{"formula": "Sr2H2Te", "sg": "P-3m1", "xc": "r²SCAN+U ΔSCF, scaled to measurement", "estimated lowest 4f→5d absorption energy of Ce³⁺ [eV]": 2.27}
{"formula": "GaSi", "sg": "F-43m", "xc": "DFT (r2SCAN)", "net magnetization [Bohr magnetons per atom]": 0.00}
{"formula": "Mn5GeB2", "sg": "I4/mcm", "case": "(001) surface", "xc": "RPBE", "remark": "on (001), next to Ge and Mn", "DFT-RPBE energy of side-by-side N2 dissociation products [eV]": -0.80}
{"formula": "Zr3Si", "sg": "P42/n", "case": "(121) surface", "xc": "r²SCAN+rVV10", "E_surf [J/m²]": 2.21}
{"formula": "Zr3Ni", "sg": "Cmcm", "xc": "DFT (r2SCAN)", "mass density [g/cm³]": 6.93, "formation energy with respect to competing phases [meV/atom]": 5, "cohesive energy per atom [eV atom⁻¹]": 5.64, "density of states at the Fermi level [per eV per atom]": 1.11}
{"formula": "Dy3BiO3", "sg": "C2/m", "xc": "r²SCAN+rVV10", "remark": "4f moments left out", "net magnetization [Bohr magnetons per atom]": 0.00}
{"formula": "Y12Co6Si(110) surface", "sg": "Im-3", "xc": "DFT (r2SCAN)", "E_surf [J/m²]": 1.18}
{"formula": "W5N6", "sg": "P63/mcm", "case": "interstitial Si", "xc": "DFT (r2SCAN)", "Eb of one added Si atom [eV]": -3.65, "V(host + one Si atom) − V(host) [Å³]": 7.5, "net spin moment change of the simulation cell after inserting one silicon atom [μB]": 0.00}
{"formula": "MnAs2Se4", "sg": "R-3m", "xc": "r²SCAN+rVV10", "bulk modulus [GPa]": 42}
{"formula": "AgCdGaTe3", "sg": "Cm", "case": "neutral V_{Cd}", "xc": "r²SCAN+rVV10", "ΔM_tot per vacancy [μB]": 0.00}
{"formula": "Hf6ON(01-12) surface", "sg": "R-3", "xc": "DFT (r2SCAN)", "WF [eV]": 3.80}
{"formula": "Cr5Si", "sg": "Cmmm", "xc": "DFT (r2SCAN)", "largest atom-resolved magnetic moment [μB]": 2.23, "magnetisation μ0M [T]": 0.00, "absolute DOS spin polarization at EF [%]": 0.00, "E(lowest non-FM order) − E(FM) [meV per magnetic atom]": -115}
{"formula": "ZrAuCd", "sg": "P63/mmc", "xc": "DFT (r2SCAN)", "net magnetization [Bohr magnetons per atom]": 0.00}
{"formula": "Sr2Cu2ZnO2S2", "sg": "I4/mmm", "xc": "DFT (r2SCAN)", "G [GPa]": 48, "Young's modulus (Y) [GPa]": 122}
{"formula": "YNb2Ga4", "sg": "I4/mmm", "xc": "DFT (r2SCAN)", "mass density [g/cm³]": 7.32, "formation energy with respect to competing phases [meV/atom]": 26, "cohesive energy per atom [eV atom⁻¹]": 4.60, "density of states at the Fermi level [per eV per atom]": 0.37}
{"formula": "orthorhombic CaTiO3", "sg": "Pnma", "xc": "hybrid DFT (HSE06)", "theoretical minimum direct band gap [eV]": 3.93, "experiment": "smallest direct gap = 3.5 eV (orthorhombic perovskite, Gamma-Gamma, approximate)"}
{"formula": "Cs2PbO2", "sg": "P-1", "xc": "G0W0 from r²SCAN", "theoretical electronic energy gap Eg in the G0W0 approximation [eV]": 3.39}
{"formula": "hexagonal YGaO3", "sg": "P63cm", "xc": "DFT (r2SCAN)", "hole polaron level depth (ε_pol − E_VBM) [eV]": 2.46, "energy gain upon hole self-trapping [eV]": 1.041}
{"formula": "YAB (YAl3(BO3)4)", "xc": "DD-RSH-CAM with spin-orbit coupling", "theoretical band gap [eV]": 9.64, "experiment": "optical gap = 7.29 eV (vacuum-ultraviolet transmission cutoff)"}
{"formula": "La2ZrO5(101) surface", "sg": "Pnma", "xc": "DFT (r2SCAN)", "VBM depth below vacuum [eV]": 5.21}
{"formula": "LiSr2ReN4", "sg": "P21/m", "xc": "DFT (r2SCAN)", "high-frequency dielectric constant ε∞ (r2SCAN)": 4.87}
{"formula": "CdC2N4H8S2Br2", "sg": "Pnma", "xc": "hybrid DFT (HSE06)", "theoretical band gap [eV]": 4.31}
{"formula": "Nb10Ge7", "sg": "P-31m", "case": "(10-11) surface", "xc": "DFT (r2SCAN)", "WF [eV]": 3.89}
{"formula": "Ca2Bi", "sg": "I4/mmm", "xc": "r²SCAN+rVV10", "elongation ratio of the Wulff shape": 1, "particle flatness (Wulff model)": 1.099, "dominant facet family's share of the equilibrium crystal shape (ECS) area [%]": 30, "Wulff-averaged surface energy [J/m²]": 0.69, "nanoparticle formation energy (size 5 nm) [eV atom⁻¹]": -0.757, "Wulff shape sphericity Ψ": 0.93}